Calculated properties

ordered Hf0.25Zr0.25Ti0.5N (space group Cm) (+1.5% strain applied along the [010] axis) was studied in PBEsol, where its cell volume per atom equals 11 Å3/atom.
GeSiO4 (space group Cmmm) was studied in PET-OMAD-S+D3(BJ) (machine-learned potential), where its cell volume per atom equals 9 Å3/atom.
Within LDA, chromium manganese iron boride (Cr4MnFeB4) (space group P4/m) is found to have a net magnetization of 0.2 μB per atom.
CuGaAsF (space group I2_12_12_1) was studied in PET-MAD-S 1.6 (machine-learned potential), where its cell volume per atom equals 20 Å3/atom.
Within PBE+D3(BJ), ordered WS0.5Se1.5 (space group P-6m2) (P-6m2-type order, 15% pairs of dissimilar atoms) is found to have a cell volume per atom of 19 Å3/atom.
Within PBE, Ca2TiZrO6 (space group P4/mmm) is found to have a stiffness matrix element C33 of 320.8 GPa and a stiffness matrix element C44 of 75.20 GPa.
indium silver oxide (InAgO) (space group P4/mmm) was studied in PBE, where its enthalpy of formation equals -0.2 eV/atom.
ordered Sn0.5Ge0.25Si0.25O2 (space group I-4) ((110)-plane biaxial strain: +1.6%) was studied in revTPSS, where its calculated minimum direct band gap equals 1.661 eV.
rubidium bismuth zirconium oxide (RbBiZr2O6) (space group P4/mmm) (using the CsBiZr2O6 cell parameters) was studied in PBE, where its average nearest-neighbor distance ⟨d_NN⟩ equals 2.255 angstrom and its average distance from the Rb site to its 12 nearest neighbors equals 3.109 angstrom.
Within PBEsol, CuScSiO4 (space group I2_12_12_1) (at a pressure of 3 GPa) is found to have a cell volume per atom of 11 Å3/atom.
copper zinc hafnium selenide (Cu2ZnHfSe4) (space group I-4) (-2% strain applied along the [001] axis) was studied in PBEsol, where its strain energy equals 1.001 meV/atom and its applied uniaxial stress (σ > 0 for tension) equals -0.685 GPa.
Cu2InGaO4 (space group C2/m) (at 2.5 GPa) was studied in PBEsol, where its electron effective mass equals 0.47 mₑ.
intermetallic LaSc (space group P4/mmm) ((001)-plane biaxial strain: +1%) was studied in PBEsol, where its average DOS within approximately ±0.2 eV of the Fermi level equals 1.095 states/eV per atom and its mean Fermi speed equals 3.953 10⁵ m/s.
ordered Mg0.25Cd0.5Zn0.25Se (space group Cm) was studied in optB88-vdW, where its electron effective mass equals 0.10 mₑ.
ordered InAs0.5Sb0.5 (space group P3m1) was studied in AM05, where its cell volume per atom equals 32 Å3/atom.
Within MACE-MPA-0 (machine-learned potential), In3P2Sb (space group P3m1) is found to have a modulus of rigidity (Hill average) of 20.36 GPa, a VRH Young's modulus of 54.18 GPa, a stiffness matrix element C11 of 86.29 GPa, a stiffness matrix element C12 of 39.70 GPa, a stiffness matrix element C13 of 34.65 GPa and a stiffness matrix element C33 of 89.13 GPa.
strontium niobium carbide (SrNb2C2) (space group P2/m) was studied in PBEsol, where its enthalpy of formation equals 0.1 eV/atom.
Within optB88-vdW, scheelite-type NaO4I (space group I41/a) is found to have an electron effective mass of 0.51 mₑ.
α-Al2O3 (space group R-3c) (-3.6% biaxial strain in the (0001) plane, other dimensions held) was studied in PBE, where its electron effective mass equals 0.41 mₑ.
Within LDA, GeSe (germanium selenide) (space group Cmcm) (using the SnSe cell parameters) (remark: doubtful) is found to have a calculated minimum direct band gap of 0.903 eV. Experimentally, unstrained GeSe (Pnma) has a smallest direct gap of 1.15 eV (single crystal, room-temperature absorption).
ordered Sn0.5Si0.5 (space group Pmma) was studied in PBE, where its cell volume per atom equals 28 Å3/atom.
lead titanium tin oxide (Pb3Ti2SnO9) (space group P4mm) ((001)-plane biaxial strain: +1.5%) was studied in PBEsol, where its cell volume per atom equals 13 Å3/atom.
LaAs3O8 (space group Cm) was studied in PBEsol (remark: doubtful), where its hole eff. mass (directional harmonic avg.) equals 3.491 mₑ.
Within PW91, niobium zirconium nitride (NbZrN2) (space group P-6m2) is found to have a cell volume per atom of 11 Å3/atom.